1. ordered PdGe0.5Si0.5 (space group P4mm, #99): r2SCAN meta-GGA lattice constant a 3.449 Å, lattice constant c 5.045 Å, density 8.678 g/cm³, mean distance to the nearest neighbour 2.495 Å, shortest distance from Ge to its first shell of neighbours 2.486 Å, longest distance from Ge to its first shell of neighbours 2.601 Å
2. ordered ZnSe0.25Te0.75 (space group P3m1, #156): DFT (PBE) bulk modulus 46 GPa
3. YCl (space group R-3m, #166): r²SCAN+D3(BJ) lattice constant a 3.734 Å, lattice constant c 27.79 Å, density 3.692 g/cm³, mean distance to the nearest neighbour 2.761 Å, shortest distance from Y to another atom 2.761 Å
4. Fe2CoPd (space group P4/mmm, #123), +1.5% shear strain between [100] and [001]: DFT (PBEsol) mean distance to the nearest neighbour 2.542 Å, shortest distance from Pd to its first shell of neighbours 2.542 Å, longest distance from Pd to its first shell of neighbours 2.602 Å
5. Mg2CdZnO4 (space group Pm, #6), +1.6% biaxial strain in the (001) plane: DFT (PBE) mean electron effective mass 0.24 m_e
6. AgHgIn6 (space group P-6m2), -0.5% biaxial strain in the (0001) plane: DFT (PBEsol) density of states within about 0.2 eV of the Fermi level 0.400 states/eV per atom, energy relative to the unstrained cell 0.329 meV/atom, mean in-plane stress, positive in tension -0.355 GPa
7. PbTi2SiO8 (space group P3m1), at 2 GPa: DFT-LDA volume 22.8 Å³/atom
8. KTi2TaO6 (space group P4mm, #99), at 5 GPa: DFT (PBE) (remark: not the ground state) lattice constant a 3.901 Å, lattice constant c 8.111 Å, density 5.540 g/cm³, mean distance to the nearest neighbour 1.997 Å, shortest distance from K to its first shell of neighbours 2.669 Å, longest distance from K to its first shell of neighbours 2.770 Å
9. Mg3Tm (space group Pm-3m, #221): PBE+U volume 26.8 Å³/atom
10. rocksalt GeSe: rev-vdW-DF2 formation energy -0.25 eV/atom; vs lab value: GeSe (Pnma): formation enthalpy = -50.3 kJ/mol (298.15 K, fluorine combustion calorimetry)
11. AgCaAlAs2 (space group Pmmm): PBE+SOC density of states within about 0.2 eV of the Fermi level 0.342 states/eV per atom
12. Hf5ZrN6 (space group P-6m2, #187): PW91 (remark: doubtful: it includes the strain energy of another functional's geometry) formation energy -1.71 eV/atom
13. BSbO4 (space group I-4, #82): DFT-LDA shear modulus (Hill average) 21.03 GPa, Young's modulus (Hill average) 53.77 GPa, elastic constant C11 83.99 GPa, elastic constant C12 1.41 GPa, elastic constant C13 35.01 GPa
14. Pb4Se3Te (space group P4mm): r2SCAN meta-GGA mean electron effective mass 0.20 m_e
15. MoCo (space group R-3m, #166), +1.5% biaxial strain in the (0001) plane: WC density of states within about 0.4 eV of the Fermi level 1.187 states/eV per atom, largest spin moment on one atom 0.930 μB
16. Tl4NiF7 (space group F-43m, #216): PBE+U largest spin moment on one atom 1.770 μB
17. hexagonal BaTiS3 (space group P63/mmc, #194), -1% uniaxial strain along [1-100]: SevenNet-0+D3(BJ) (machine-learned potential) volume 22.2 Å³/atom; vs lab value: unstrained BaTiS3 (P63/mmc): volume = 22.92 Å³/atom (diffraction)
18. HfGe (space group Fm-3m): DFT (PBE) density of states within about 0.2 eV of the Fermi level 0.267 states/eV per atom, mean Fermi velocity 4.948 10⁵ m/s
19. GeSi5 (space group P3m1, #156): DFT (PBEsol) shear modulus (Hill average) 60.41 GPa, Young's modulus (Hill average) 148.0 GPa, elastic constant C11 178.1 GPa, elastic constant C12 50.39 GPa, elastic constant C13 40.98 GPa
20. Li2BiNbO6 (space group R3), -1.5% biaxial strain in the (0001) plane: DFT (PBEsol) strain normal to the (0001) plane 1.031 %
21. Sc5AlN6 (space group C2/m, #12), -0.5% uniaxial strain along [100]: DFT (PBEsol) (remark: doubtful: the gap is so narrow that the bands may be crossed or inverted) calculated smallest direct gap 0.639 eV
22. Sr2BiNbO6 (space group P4/mmm): SevenNet-0 (machine-learned potential) (remark: without LO-TO splitting) highest zone-center phonon frequency 699 cm-1
23. MoReTe4 (space group P-6m2): rev-vdW-DF2 density of states within about 0.2 eV of the Fermi level 0.666 states/eV per atom
24. Nb2Mo2S7Se (space group P3m1): GFN1-xTB (tight binding) volume 17.1 Å³/atom
25. Al3P2As (space group P3m1, #156): r²SCAN+D3(BJ)-ATM mean electron effective mass 0.32 m_e
26. ordered Mg0.625Cd0.375S (space group P-4, #81), +1% uniaxial strain along [100]: WC energy relative to the unstrained cell 0.205 meV/atom, uniaxial stress, positive in tension 0.280 GPa
27. MgZnNF (space group P-6m2, #187), -1% biaxial strain in the (0001) plane: SevenNet-0 (machine-learned potential) energy relative to the unstrained cell 1.890 meV/atom, mean in-plane stress, positive in tension -2.480 GPa
28. AgCrO2 (space group C2/m): LAK largest spin moment on one atom 2.815 μB
29. SrCaScIrO6 (space group F-43m, #216): DFT (PBEsol) density 6.180 g/cm³, mean distance to the nearest neighbour 2.115 Å, lattice constant a 7.912 Å, mean distance from the Ir site to its 6 nearest neighbours 1.932 Å
30. CuGaO2 (space group P3m1, #156): WC density of states within about 0.2 eV of the Fermi level 0.410 states/eV per atom, mean Fermi velocity 1.373 10⁵ m/s, spin polarisation near the Fermi level -18.94 %, largest spin moment on one atom 0.109 μB
31. AlB2-type TiB2, +2.25% shear strain between [0001] and [1-100]: DFT (PBEsol) (remark: without LO-TO splitting) highest zone-center phonon frequency 900 cm-1
32. Nb3AsP2 (space group Cm, #8), Cm order with 50% unlike pairs: DFT (PBE) calculated band gap 0.00 eV